Calculated properties

Task: estimate the rVV10 result for NaCl-type UAs.
Answer: cell volume per atom 25.1 Å³ per atom
When UAs (Fm-3m) is measured, the volume is 23.96 Å³/atom (diffraction).

Task: estimate the DFT-LDA result for Ag_Sn in L12 Ni₃Sn (1 in every 8 substituted).
Answer: mean density of states in a window of roughly ±0.4 eV centred on EF 1.087 states/eV per atom